Calculated properties

We ran DFT-PBE on marcasite iron disulphide [Pnnm, #58] (remark: without LO-TO splitting) and found that its ω_max(Γ) is 463 cm^-1. As measured, FeS2 (Pnnm) has a highest zone-centre phonon of 455 cm⁻¹ (Raman scattering). We ran DFT-PBE on Nb2AsP [Pc] (-0.75% biaxial strain in the (001) plane) and found that its cell volume per atom is 16.7 Å³/atom. We ran DFT-PBE on trigonal ordered Ta0.5Nb0.5C [P3m1, #156] and found that its density of states N(E) averaged over approximately EF ± 0.4 eV is 0.335 states/eV per atom and its E − E(P-3m1) is -2.13 meV atom⁻¹. We ran r2SCAN+D3(BJ) on hexagonal LiBiO2 [P-6m2, #187] and found that its enthalpy of formation is -1.45 eV per atom. When orthorhombic Sn2CdO3 [Cmme, #67] is calculated with DFT (LDA), the density of states N(E) averaged over approximately EF ± 0.4 eV is 0.184 states/eV per atom. When trigonal Sn6Si5C [P3m1, #156] is calculated with DFT-PBEsol, the cell volume per atom is 24.9 Å³/atom. When rhombohedral AgCu5Al2 [R-3m, #166] is calculated with DFT-PBE, the cell volume per atom is 13.4 Å³/atom. When Fe2P-type barium diiodide is calculated with PBE+D3(BJ), the E − E(Pnma) is 1.67 meV atom⁻¹.